DFT results

SrSiO₃ (Pm-3m); r²SCAN+D4; theoretical widest gap near the Fermi level: 3.675 eV; theoretical gap between filled and empty levels: 3.675 eV
TiNbSi₄ (F222); PBEsol; volume: 14.1 Å³ per atom
ZnIn₂Se₄ (I-4), Al_Zn defect, (001)-oriented, in-plane biaxial strain of +0.75%, 1 of 5 sites doped; PBEsol; theoretical widest gap near the Fermi level: 0.929 eV; theoretical gap between filled and empty levels: 0.000 eV [experiment: undoped ZnIn2Se4 (defect chalcopyrite, I-4): band gap 1.82 eV (photoelectric)]
PtFe (C2/m), neutral Fe vacancy, 32-atom cell; PBE; mean outward shift of the defect site's first shell of neighbours: -0.008 Å; largest shift of a host atom: 0.032 Å
YNbO₄ (P2/c); PBEsol; bulk modulus: 161 GPa
Li₃Sb (111) surface (Pm-3m), d_slab = 7.1 Å; LDA; surface energy: 0.50 J/m²
TiB (Pnma); PBE; volume: 10.7 Å³ per atom [experiment: volume 10.67 Å³/atom (diffraction)]
Cd2Hg4S3Te3 (P3m1); PET-OMAD-S+D3(BJ) (machine-learned potential); energy of formation: -0.23 eV per atom
FeCo₂Ni (110) surface (P4/mmm), d_slab = 6.9 Å; PBEsol; net moment: 1.74 μB per atom
MgZnO₂ (11-20) surface (R-3m), d_slab = 7.6 Å; PBE+D3(BJ); ionization potential: 4.71 eV
ScIn₃N₄ (Pm), C_N defect (site 3 of 4), dopant: C, 12.5%; r²SCAN; theoretical widest gap near the Fermi level: 0.785 eV; theoretical gap between filled and empty levels: 0.000 eV
InAlPAs (Pm), Sn_As defect (site 2 of 3), 1/6 substitution; PBE (remark: doubtful); net spin moment of the cell: 0.270 μB; largest spin moment on one atom: 0.033 μB
4H-Ge (0001) surface, 6.6 Å slab, dangling bonds saturated with H; LDA (remark: doubtful: it includes the strain energy of another functional's geometry); surface energy relative to the bulk and H2 molecules: 0.220 J/m²
alpha-quartz GeO2 (P3121), (0001) surface, 9.4 Å film; LDA; mean distance to the nearest neighbour: 1.732 Å; distance between the film's outermost nuclei: 7.265 Å; shortest distance between two atoms: 1.711 Å
Ga₄Se₃S (P3m1), I_Se defect (site 1 of 3), 1/12 substitution; r²SCAN+D3(BJ); net spin moment of the cell: 0.941 μB; largest spin moment on one atom: 0.051 μB
SnSiS₄ (P-4m2), V_S⁰ defect (next to 2 Sn), cell size N_atoms = 24; r²SCAN+rVV10; theoretical gap between filled and empty levels: 0.118 eV
ZnGeS₃, isolated sheet; PBEsol; density of states within about 0.4 eV of the Fermi level: 0.270 states/eV per atom
Al₂PAs (11-20) surface (R3m), d_slab = 5.9 Å; PBEsol; electron affinity: 5.20 eV
SnSi₂O₆ (C222); LDA; energy of formation: -2.58 eV per atom
Ta₂WN₃ (10-10) surface (P-62m), d_slab = 4.5 Å; PBEsol; work function: 4.51 eV
diamond cubic Si (110) surface, 7.7 Å slab, dangling bonds saturated with H; PBEsol; electron affinity: 3.63 eV
ZrGeO₄ (Pmn2₁), Bi_Zr defect, 1/4 substitution; PBE; theoretical widest gap near the Fermi level: 1.124 eV; theoretical gap between filled and empty levels: 0.000 eV
RhCo, (100) slab, ~8 Å slab cut parallel to the {0001} planes of the hexagonal parent structure; r²SCAN; density of states within about 0.2 eV of the Fermi level: 0.912 states/eV per atom; spin polarisation near the Fermi level: -45.58 %; largest spin moment on one atom: 2.201 μB
CoPtGeSi (P2₁); PBE; density of states within about 0.2 eV of the Fermi level: 0.530 states/eV per atom
YCu₃Te₃ (R-3), V_Y⁰ defect, supercell size: 28 atoms, reference: pure elements; PBE (remark: doubtful: it includes the strain energy of another functional's geometry); defect formation energy: 2.97 eV
NbSi₆C₇ (R3m); r²SCAN; energy of formation: -0.22 eV per atom
Fe3Ni (Fm-3m), (110) surface, 4.0 Å film; PBEsol; mean distance to the nearest neighbour: 2.359 Å; distance between the film's outermost nuclei: 1.958 Å; shortest distance between two atoms: 2.357 Å
Co2NiSi6 (P-3m1), (11-20) surface, 7.5 Å film; PBE; work function: 4.84 eV
Nb₂Se₃ (010) surface (P2₁/m), d_slab = 6.9 Å; r²SCAN; density of states within about 0.2 eV of the Fermi level: 0.389 states/eV per atom
PbI₂, isolated sheet; revPBE; electron affinity: 3.71 eV
monoclinic HfO₂ (001) surface, d_slab = 10.3 Å; PBEsol; surface energy: 1.73 J/m²
Sc₃AlN₄ (11-20) surface (R-3m), d_slab = 7.8 Å; PBE; mean distance to the nearest neighbour: 2.081 Å; distance between the film's outermost nuclei: 6.259 Å; shortest distance between two atoms: 1.941 Å